DFT results

[RPBE] ZnMnW (space group Ama2, #40): mean atomic volume = 13.6 Å³/atom
[r²SCAN] Ba2ZrTiO6 (space group P4/mmm): directional harmonic mean hole mass ⟨1/mh*⟩⁻¹ = 1.290 m_e
[RPBE] matlockite (PbFCl): electron effective mass = 0.48 m_e
[MACE-MPA-0 (machine-learned potential)] InGa4AlN6 (space group P3m1): polycrystalline shear modulus in the Voigt-Reuss-Hill approximation = 89.86 GPa, E_VRH = 225.5 GPa, c11 = 290.8 GPa, c12 = 100.4 GPa, c13 = 67.16 GPa, c33 = 328.6 GPa
[WC] PbMgSSe (space group P3m1, #156): electron effective mass = 0.42 m_e
[PET-OMAD-S+D3(BJ) (machine-learned potential)] BiSnSbSe₄ (space group I4̄m2, #119): mean atomic volume = 26.5 Å³/atom
[GGA-PBE] In₂NaSr (space group Fm3̄m, #225) (remark: without LO-TO splitting): highest Γ-point phonon frequency = 140 cm^-1
[GGA-PBEsol] WTe2, sheet, +1% uniaxial strain in its plane, at right angles to a shortest lattice vector: in-plane transverse strain = -0.380 %
[GGA-PBE] GaIn₂Al₃Se₆Te₃, two-dimensional crystal (remark: doubtful): E_vac − E_CBM = 4.55 eV
[GGA-PBE] Ru3NiSi8 (space group Pmmm): average DOS within approximately ±0.4 eV of the Fermi level = 0.416 states/eV per atom
[PBEsol+SOC] BaBi2Te4, sheet: electron effective mass = 0.16 m_e
[GFN1-xTB (tight binding)] GeSi₉ (space group Cm, #8), -2% uniaxial strain along [010]: mean atomic volume = 22.0 Å³/atom
[optB88-vdW] PtZrS₄ (space group C2/m, #12) (remark: without LO-TO splitting): highest Γ-point phonon frequency = 340 cm^-1
[PET-OMAD-S (machine-learned potential)] Al₇As₃Sb₄ (space group Cm, #8): mean atomic volume = 26.3 Å³/atom
[PET-OMat-S (machine-learned potential)] TlKTeCl₆ (space group P4/nmm, #129): mean atomic volume = 31.1 Å³/atom
[GGA-PBEsol] CoCd₂MgO₄ (space group Cm, #8), -3% uniaxial strain along [001]: longest Cd bond length in the first coordination shell = 2.240 Å, avg. transverse strain εT = 1.327 %
[HSE] AlIn₂ScO₆ (space group R3, #146), +2.4% biaxial strain in the (0001) plane: calculated minimum direct band gap = 4.256 eV
[optB88-vdW] CuAuLi₄Sb₂ (space group R3m, #160), +3% biaxial strain in the (0001) plane: mean atomic volume = 18.2 Å³/atom
[rSCAN] RbCl (space group Pm-3m), +1.2% biaxial strain in the (110) plane: mean atomic volume = 30.5 Å³/atom; vs experimental value: unstrained RbCl (Fm-3m): volume = 35.60 Å³/atom (diffraction)
[LDA] Sb₂CoAlO₆ (space group Pmm2, #25): largest local spin magnetic moment μ_spin = 2.823 μ_B
[r²SCAN] CdZn3O4 (space group Cm), on the lattice of MgZn3O4: average nearest-neighbour interatomic distance = 1.945 Å, avg. NN distance at the Cd site (4 neighbors) = 2.112 Å
[GGA-PBE] AgSb₂Au (space group Cmmm, #65): average DOS within approximately ±0.2 eV of the Fermi level = 0.402 states/eV per atom, mean Fermi speed = 11.69 10⁵ m/s
[GGA-PBE] 4H-silver, started as P63/mmc: mean atomic volume = 17.9 Å³/atom; vs experimental value: volume = 18.04 Å³/atom (diffraction)
[GGA-PBEsol] Al₂CoTa (space group Fmmm, #69), -1.6% uniaxial strain along [010]: unit-cell parameter a = 5.346 Å, length of lattice vector b = 5.282 Å, cell parameter along the c axis = 8.071 Å, density ρ = 8.564 g/cc, average nearest-neighbour interatomic distance = 2.641 Å, shortest center-to-vertex distance in the Al coordination polyhedron = 2.641 Å